crystal, space group, lab value, functional, mean atomic volume [A^3/atom]
Ba₂ThMn₂Sb₄, C2/m, -, r2SCAN, 32.8
InNbS₂, R3̄m, -, r2SCAN, 21.5
BeGa₂I₄, P2₁, -, r2SCAN, 35.9
Li₂MgCl₄, Pmn2₁, -, PBEsol, 23.8
BaPbBiSb, Pmmm, -, r2SCAN+rVV10, 32.4
ZrIBr, P2₁/m, -, r2SCAN+rVV10, 29.1
Na₂Ni₃S₄, Fmmm, -, r2SCAN, 18.1
Cs2AgAlF6, R-3m, -, r2SCAN+rVV10, 16.9
Mn₂AgAu, I4/mmm, -, r2SCAN, 16.5
IrOsO2Br4, C2/m, -, optB86b-vdW, 20.9
Ca₂CdSb₂, Cmc2₁, "Ca2CdSb2 (Pnma): volume = 29.25 Å³/atom (120 K, diffraction)", HSE06, 30.1
Na2(BF4)(BH4), C2, -, r2SCAN, 10.4
Hg2O, Cmcm, -, r2SCAN+rVV10, 19.2
RbIn(OH)₄, C2, -, PBEsol, 11.1
KAlBr4, P212121, -, r2SCAN, 36.5
Zr₂Te, P4/nmm, -, r2SCAN+D4, 24.9